First-principles data

We ran DFT-PBEsol on BaSrZn4In2Ga2 (space group Amm2) (on the lattice of BaSrMg4In2Ga2) and found that its lowest optical phonon frequency at Γ (imaginary shown as negative) is 14.86 1/cm.
We ran DFT-r2SCAN on Al₄Ga₂N₃P₃ (space group P3m1) and found that its E_form is -0.69 eV atom⁻¹.
We ran DFT-r2SCAN on B3 CaO and found that its E_form is -2.97 eV atom⁻¹. Experiment gives CaO (lime, Fm-3m) a formation enthalpy of -635.09 kJ/mol (298 K, calorimetry).
When Al₃As₂Sb (space group P3m1) is calculated with DFT (LDA), the K0 is 68 GPa.
When KLa₂NbO₆ (space group C2/m) (+2% biaxial (001) strain at constant perpendicular cell length) is calculated with DFT-HSE06, the computed minimum direct band gap is 5.320 eV, the energy difference ΔE with respect to the unstrained lattice is 8.832 meV atom⁻¹ and the average in-plane stress (σxx + σyy)/2 (tensile > 0) is 4.212 GPa.
When Cu₂GeTe₃ (space group Imm2) (under uniaxial strain of -2.25% in the [001] direction) is calculated with DFT-PBEsol, the lowest optical phonon frequency at Γ (imaginary shown as negative) is 45.51 1/cm.
We ran r²SCAN-L on HfZrSe2Te2 (space group P-3m1) and found that its electronic density of states near the Fermi level (within about 0.2 eV) is 0.222 states/eV per atom.
When PbS₂ (space group Pnnm) is calculated with WC, the Γ-point frequency of the computational cell's topmost phonon branch is 474.9 1/cm.
We ran DFT-r2SCAN on B₂C₂Sr (space group I4/mcm) and found that its elastic stiffness c13 is 23.43 GPa, its elastic stiffness c33 is 161.6 GPa, its elastic stiffness c44 is 61.68 GPa, its Voigt-Reuss-Hill Poisson ratio ν_VRH is 0.207, its longitudinal acoustic velocity (polycrystalline average) is 8.455 km/s and its vt (polycrystal) is 5.141 km/s.
We ran DFT-PBEsol on In2BiSbSe4 (space group P2/m) (-0.8% biaxial strain in the (001) plane) (remark: without LO-TO splitting) and found that its highest phonon wavenumber at q = 0 (without LO–TO splitting) is 137 1/cm.
When NbPd2Al (space group P4/mmm) is calculated with DFT-PBEsol, the E_form is -0.64 eV atom⁻¹.
When AlBN₂ (space group Cm) ((100) plane strained biaxially by +1%) is calculated with r²SCAN+rVV10, the atomic volume is 9.0 A^3/atom.
When CuPd₃ (space group P4/mmm) is calculated with PET-OMat-S (machine-learned potential), the atomic volume is 14.5 A^3/atom.
We ran DFT-r2SCAN on F₆FeV (space group R3̄) ((0001) plane strained biaxially by +2%) and found that its lowest optical phonon frequency at Γ (imaginary shown as negative) is 101.8 1/cm.
We ran PET-OMat-S (machine-learned potential) on Pb₂SSe₂Sn₂Te (space group Pmm2) (remark: doubtful: the cell and its end members may not have kept one structure) and found that its ΔH_mix relative to Pb₄SSe₂Te (Pmm2) and Sn₄SSe₂Te (Pmm2) is 3.759 meV atom⁻¹.
We ran DFT-r2SCAN on FeCoNi3 (space group Cm) and found that its net magnetization is 1.34 Bohr magnetons per atom.
We ran PET-OMAD-S (machine-learned potential) on BaGa₂Mg₄Sn (space group P4/mmm) and found that its lowest optical phonon frequency at Γ (imaginary shown as negative) is 72.72 1/cm.
When KNa₂SSbSe₃ (space group Cm) is calculated with DFT-r2SCAN (remark: without LO-TO splitting), the highest phonon wavenumber at q = 0 (without LO–TO splitting) is 370 1/cm.
When Nb₃Ti₂ (space group R3̄m) is calculated with DFT-PBEsol, the electronic density of states near the Fermi level (within about 0.2 eV) is 1.536 states/eV per atom, the Voigt–Reuss–Hill shear modulus is 38.15 GPa, the Hill-averaged Young's modulus is 105.7 GPa, the elastic stiffness c11 is 208.0 GPa, the elastic stiffness c12 is 124.5 GPa and the elastic stiffness c13 is 131.9 GPa.
We ran rSCAN on AlAs₃Sb₂ (space group P3̄m1) and found that its electronic density of states near the Fermi level (within about 0.2 eV) is 0.355 states/eV per atom.
When Ba₂O₇Sb₂ (space group Imma) is calculated with DFT-PBEsol, the atomic volume is 14.8 A^3/atom.
When IrMgTlZr (space group F4̄3m) is calculated with DFT-HSE06, the atomic volume is 18.1 A^3/atom.
When As₂B₃Sb (space group Imm2) is calculated with DFT-r2SCAN, the E_form is 0.07 eV atom⁻¹.
When AsPbTi₂Zr₂ (space group I4mm) is calculated with DFT-PBEsol, the lowest optical phonon frequency at Γ (imaginary shown as negative) is 90.95 1/cm.
We ran DSH+SOC on MgSe₄TeZn₄ (space group Imm2) and found that its computed minimum direct band gap is 2.454 eV.
We ran DFT-HSE06 on YbHgSn (space group P63mc) (+2% biaxial strain in the (0001) plane) and found that its computed E_gap is 0.00 eV.
We ran r²SCAN+SOC on palmierite-type Ba₃O₈V₂ ((0001) plane strained biaxially by -1.5%) and found that its computed E_gap is 4.20 eV. In experiments on unstrained Ba3O8V2 (R-3m), the optical gap is 3.57 eV (powder, diffuse reflectance edge).
We ran DFT-HSE06 on AlZn₃ (space group R3̄m) (with the lattice vectors of Au₃Al) and found that its computed E_gap is 0.00 eV.
We ran DFT-r2SCAN on C₄Sn₂TiV (space group P3m1) and found that its lowest optical phonon frequency at Γ (imaginary shown as negative) is 61.33 1/cm.
When AgLi₂NaS₄Sr₂ (space group Cm) is calculated with DFT-PBEsol, the one-third of the trace of the high-frequency dielectric tensor is 4.984 and the long-wavelength index of refraction (isotropic average) is 2.232.
We ran r²SCAN+rVV10 on CrNb₆ (space group C2/m) (+1% [100] uniaxial strain, lateral dimensions fixed) and found that its electronic density of states near the Fermi level (within about 0.2 eV) is 1.218 states/eV per atom, its energy difference ΔE with respect to the unstrained lattice is 1.298 meV atom⁻¹ and its uniaxial stress σ (positive in tension) is 2.371 GPa.
We ran DFT-r2SCAN on Ta2MoN3 (space group R32) (+2% uniaxial strain along [0001], other dimensions held) and found that its electronic density of states near the Fermi level (within about 0.2 eV) is 0.398 states/eV per atom, its energy difference ΔE with respect to the unstrained lattice is 9.946 meV atom⁻¹ and its uniaxial stress σ (positive in tension) is 14.90 GPa.